Computed values

Crystal & Space group & Case & Method & Remark & Result & observed \\
\hline
TlIn2P3 & P3m1, no. 156 & ε_[1-100] = +4.5%, uniaxial & SevenNet-l3i5 (machine-learned potential) & - & lowest ω_opt(Γ) (< 0 if imaginary) 45.13 cm^-1 & - \\
ordered In0.8Al0.2P & Imm2, no. 44 & - & GFN1-xTB (tight binding) & - & average volume per atom 25.3 Å3/atom & - \\
MgPb2Se2Te & Imm2, no. 44 & biaxial ε_∥ = -0.75%, (010) plane & GGA-PBEsol & - & strain energy E_s 1.481 meV per atom; ⟨σ_∥⟩ (tension positive) -1.137 GPa & - \\
TaSnTe4 & - & two-dimensional (2D) nanosheet, strained +3% along both in-plane axes & GGA-PBEsol & without LO-TO splitting & top zone-centre optical mode 169 cm^-1 & - \\
ThPd & Pnma & - & DFT-LDA & - & theoretical electronic band gap 0.00 eV & - \\
GeCSi10 & Cm & +3.38% shear strain between [010] and [001] & r²SCAN & - & lowest ω_opt(Γ) (< 0 if imaginary) 111.2 cm^-1 & - \\
Be15Zr6Fe8 & Fm-3m, no. 225 & - & GGA-PBE & - & enthalpy of formation -0.20 eV/atom & - \\
HfTi2VO8 & Cm, no. 8 & - & r2SCAN+rVV10 & - & highest spin magnetic moment among all atomic sites 0.987 Bohr magnetons & - \\
copper thiophosphate & Pm, no. 6 & biaxial ε_∥ = -1.6%, (001) plane & GGA-PBEsol & - & density of states within about 0.2 eV of the Fermi energy 0.365 states/eV per atom; strain energy E_s 5.374 meV per atom & - \\
TaVCN & P31m, no. 157 & ε_[11-20] = -1.5%, uniaxial & PET-OMat-S (machine-learned potential) & - & strain energy E_s 3.763 meV per atom; uniaxial normal stress (compression negative) -8.040 GPa & - \\
2H-SiC & P63mc & - & PET-MAD-S 1.6 (machine-learned potential) & - & lowest ω_opt(Γ) (< 0 if imaginary) 261.6 cm^-1 & - \\
Ca3ZnO4 & P4/mmm, no. 123 & lattice parameters set to Ca3CdO4 values & SevenNet-l3i5 (machine-learned potential) & - & lowest ω_opt(Γ) (< 0 if imaginary) -185.8 cm^-1 & - \\
rhombohedral LaNiO3 & - & - & rSCAN & - & density of states within about 0.2 eV of the Fermi energy 0.300 states/eV per atom & - \\
PbGeSeTe & P4/mmm, no. 123 & - & PET-OMat-S (machine-learned potential) & - & enthalpy of formation -0.19 eV/atom & - \\
Fe3Co2Mn & Cmmm & - & GGA-PBEsol & - & density of states within about 0.2 eV of the Fermi energy 0.811 states/eV per atom; spin polarization around the Fermi energy 23.40 %; highest spin magnetic moment among all atomic sites 2.581 Bohr magnetons & - \\
MgZnO2 & R-3m & - & DFT-LDA & - & theoretical E_g (direct) 2.493 eV & MgZnO2 (alloy, P63mc): band gap = 4.5 eV (film) \\